Computed values

[r²SCAN+rVV10] RbLi2I2Br in Imm2: mean atomic volume = 35 Å³ per atom
[r2SCAN meta-GGA] ordered Ga₀.₂Al₀.₈ in P-3m1: mean atomic volume = 16 Å³ per atom
[r²SCAN+U] Ti₃O₅ in Cmc2₁: mean atomic volume = 12 Å³ per atom [observed: Ti3O5 (Cmcm): volume 10.77 Å³/atom (diffraction)]
[r²SCAN+rVV10] PbSn₂PoTe₂ in P3m1: mean atomic volume = 33 Å³ per atom
[r2SCAN meta-GGA] Sc2InN in P63/mmc: mean atomic volume = 17 Å³ per atom
[r2SCAN meta-GGA] YWB₄ in Pbam: mean atomic volume = 11 Å³ per atom
[r2SCAN meta-GGA] Li₂AgTaTe₄ in P-42m: mean atomic volume = 32 Å³ per atom
[optB86b-vdW] (NH₄)₃Pb₃BiTe₄F₄ in R3m: mean atomic volume = 17 Å³ per atom